DFT results

compound & space group & measured & functional & result \\
\hline
β-TeO2 & - & optical gap 3.7 eV (optical absorption) & HSE06 & calculated band gap 3.3 eV \\
Gd4 O4 Se3 & Amm2 & Gd4 O4 Se3 (C2/m): band gap 1.46 eV (powder, diffuse reflectance) & HSE06 & calculated min. direct gap 2.07 eV \\
CsCmGeS4 & P2_12_12_1 & - & r2SCAN+rVV10 & occupied Ge 4s band centre relative to the VBM -9.72 eV; Ge 4p electron count per atom (filled states) 2.2; S 3p electron count per atom (filled states) 4.7; occupied S 3p band centre relative to the VBM -1.75 eV \\
Ta5GaGe2 & I4/mcm & - & r2SCAN & CIE L* 76; a* 0.00; colour coordinate b* 4; C* 4 \\
Cd2 Cl9 Fe1 Rb3 & C2/m & - & r2SCAN+U+rVV10 & Rb 4p electron count per atom (filled states) 6.0; occupied Rb 4p band centre relative to the VBM -9.52 eV; Cd 4d electron count per atom (filled states) 10; occupied Cd 4d band centre relative to the VBM -7.54 eV; Fe 3d electron count per atom (filled states) 6.2; occupied Fe 3d band centre relative to the VBM -3.48 eV \\
BaLa2Mg3 & P4/mmm & - & r2SCAN & average Bader charge of Ba 0.88 e; average Bader charge of La 0.64 e; average Bader charge of Mg -0.72 e \\
Y10RuAl3 & P63/mmc & - & r2SCAN & shear modulus μ 25.7 GPa; modulus of elasticity 66.5 GPa; Poisson ratio (ν) 0.30; crystal density 4.62 g/cc; bulk modulus (K) 54.0 GPa; universal anisotropy index A^U 0.33 \\
Ac2GeBr2 & P-3m1 & - & r2SCAN+rVV10 shifted to the HSE06 gap & calculated absorption onset energy minus bandgap 0.03 eV; E_onset (direct absorption, α = 10/μm) 1.10 eV; α_dir(589 nm) 19 per μm; theoretical maximum power conversion efficiency of a 0.5 μm thick solar cell from direct absorption 29.1 % \\
LuTeAt & Pmmn & - & HSE06 & calculated min. direct gap 1.97 eV; calculated electronic band gap Eg with SOC included 1.37 eV; calculated min. direct gap (incl. SOC) 1.39 eV \\
Cr4 K3 O16 P1 & Cc & volume 16.47 Å³/atom (diffraction) & r2SCAN & volume per atom 16 Å^3/atom \\
Cl5 In4 Tl1 & I4/m & - & r2SCAN+rVV10 & mean Bader atomic volume of thallium 32.2 Å^3; mean Bader atomic volume of indium 30.6 Å^3; mean Bader atomic volume of chlorine 32.4 Å^3 \\
O9 Rh2 Sc1 Sr4 & P321 & - & r2SCAN & me* (DOS) 18 m₀; effective density of states in the conduction band at room temperature 2e+21 per cm³; CB1–CB2 separation within the CBM spin channel 0.00 eV; mh* (DOS) 15 m₀; 300 K effective density of valence-band states NV 1.4e+21 per cm³; ΔE to next VB (same spin) 0.00 eV \\
Al2 Mg1 Pd2 Zr1 & P-3m1 & - & r2SCAN & Zr 4d electron count per atom (filled states) 3.1; mean energy of the filled zirconium 4d states measured from the Fermi level -2.09 eV; Pd 4d electron count per atom (filled states) 9.3; mean energy of the filled palladium 4d states measured from the Fermi level -3.72 eV; Al 3p electron count per atom (filled states) 2.5; mean energy of the filled aluminum 3p states measured from the Fermi level -2.85 eV \\
Au3 In1 Pd1 & Cmcm & - & r2SCAN & mean imaginary dielectric constant ε₂ due to interband transitions at wavelengths of 800 to 2500 nm 24 \\
Cr1 Mo2 W1 & P4/mmm & - & r2SCAN & calculated band gap 0.0 eV \\
lucabindiite (KAs4O6Cl) & - & - & r2SCAN+rVV10 & effective mass of electrons 1.20 m₀ \\